First-principles data

At the DFT (PBE) level, M-TaYO4 (C2/c) shows a net magnetic moment of 0.00 μB/atom.

According to r2SCAN meta-GGA, BiCaF7 (P2_1/m) has a density of 4.47 g/cm³.

At the r²SCAN+rVV10 level, Nb4CsBr11 (Pmma) shows a volume of 27.1 Å³/atom. In the lab, Nb4CsBr11 (Pmma) shows a volume of 27.29 Å³/atom (diffraction).

According to r2SCAN meta-GGA, Bi2NiTi4 (I4/mcm) (ISPIN = 1) has a density of 8.22 g/cm³, a cohesive energy of 4.32 eV/atom and a states at Fermi level of 0.96 per eV per atom.

At the DFT (PBE) level, Mg4CeLi (F-43m) shows a volume of 25.9 Å³/atom.

According to r2SCAN meta-GGA, Heusler MnRh2Ge (Fm-3m) has a largest atomic moment of 3.87 μB, a magnetisation of 1.06 T, a size of the spin polarisation at Fermi level of 83 % and a lead of parallel spins over the best other order of 19.6 meV per magnetic atom. As measured, it has a saturation moment per atom of 1.155 μB (saturation magnetisation).

According to LDA against the same structure, cotunnite HfO2 (Pnma) (compare: structure) has an energy in LDA above the lower structure in its try's report of 67 meV per atom.

According to DFT (PBE), Nb6LaSe8 (R-3) has a volume of 22.1 Å³/atom.

According to r2SCAN meta-GGA, CoAs2 (P21/c) has a volume of 15.4 Å³/atom. When it is measured, the volume is 15.42 Å³/atom (diffraction).

According to r2SCAN meta-GGA, Ni3NaB2 (P6_222) has a formation energy of -0.20 eV/atom.

At the r²SCAN+U level, Ni2BaTeO6 (P312) shows a volume of 14.7 Å³/atom.

According to r²SCAN+rVV10, Mn2Gd2I (P-6m2) has a bulk modulus of 46 GPa.

According to HSE06 hybrid DFT, HfHg2I6 (R-3) has a calculated least direct gap of 2.59 eV.

At the r²SCAN+rVV10 level, (NH4)2B4O7·2H2O (Fdd2) shows a net magnetic moment of 0.00 μB/atom.

According to r²SCAN+rVV10, K5As2O4N9 (P1) has a volume of 17.3 Å³/atom.

According to r2SCAN meta-GGA, OsHfLiSb (F-43m) has a net magnetic moment of 0.00 μB/atom.

At the r2SCAN meta-GGA level, GaCuPd2 (I4/mmm) shows a formation energy of -0.48 eV/atom.

At the DFT (PBE) level, CdBaO2 (Pnma) shows a formation energy of -1.82 eV/atom.

At the r²SCAN+rVV10 level, BiPaO4 (I41/amd) shows a bulk modulus of 201 GPa.

At the r2SCAN meta-GGA level, Ca13Ni2Sn2 (Immm) shows a calculated band gap of 0.00 eV.

At the r2SCAN meta-GGA level, Pd6YSr (Fm-3m) shows a volume of 17.8 Å³/atom.

According to r2SCAN meta-GGA, Os3RuMn (Cmcm) has a largest atomic moment of 3.25 μB, a magnetisation of 0.00 T, a size of the spin polarisation at Fermi level of 0.0 % and a lead of parallel spins over the best other order of -258 meV per magnetic atom.

At the DFT (PBE) level, In2RhCo (P4/mmm) shows a formation energy of -0.12 eV/atom.

At the DFT (PBEsol) level, Mn2NiF6 (P-42_1m) shows a formation energy of -2.02 eV/atom.

According to r²SCAN+U, Ti2MnO4 (Cmcm) has a volume of 10.4 Å³/atom.

According to r2SCAN meta-GGA, Ce3B10C4 (Amm2) has a volume of 10.8 Å³/atom.

At the r2SCAN meta-GGA level, K2SnSe2 (Pnma) shows a density of 3.41 g/cm³, an energy above competing phases of 29 meV/atom and a cohesive energy of 3.08 eV/atom.

At the r²SCAN+rVV10 level, hexagonal BiK3 (P6_3/mmc) shows a volume of 44.1 Å³/atom. Experimentally, it has a volume of 45.17 Å³/atom (diffraction).

At the DFT (PBE) level, InPt2Eu (Cmc2_1) shows a density of 12.72 g/cm³, an energy above competing phases of 86 meV/atom, a cohesive energy of 4.57 eV/atom and a states at Fermi level of 0.74 per eV per atom.

According to DFT (PBEsol), MnTeO3 (Pnma) has a calculated least direct gap of 1.17 eV.

According to DFT (PBE), WO2Cl2 (Pnma) has a density of 3.98 g/cm³, an energy above competing phases of -30 meV/atom and a cohesive energy of 5.15 eV/atom. Experiment gives WO2Cl2 (orthorhombic) a density of 4.67 g/cm³ (298 K).

According to r²SCAN+U, MnF3 (C2/m) has a formation energy of -2.77 eV/atom. Measurements on MnF3 (C2/c) find a formation enthalpy of -1071 kJ/mol (298.15 K).